Compound & Space group & experiment & Method & Volume [Å³ per atom] \\
\hline
Ba2CuO2F & R-3m & - & r2SCAN & 21.5 \\
Rh (rhodium) & R-3m & Rh (Fm-3m): volume = 13.75 Å³/atom (diffraction) & r2SCAN+D3(BJ) & 13.6 \\
full-Heusler HfPd2Sn & - & - & r2SCAN & 17.6 \\
GeSb2STe3 & R3m & - & r2SCAN+rVV10 & 29.2 \\
YAlN2 & P3m1 & - & rSCAN & 14.1 \\
MoAu2Cu & P4mm & - & PBEsol & 15.1 \\
MoCoRh5Ge & Pmmm & - & HSE06 & 13.3 \\
CuGa2AsTe2 & I-4m2 & - & LDA & 24.7 \\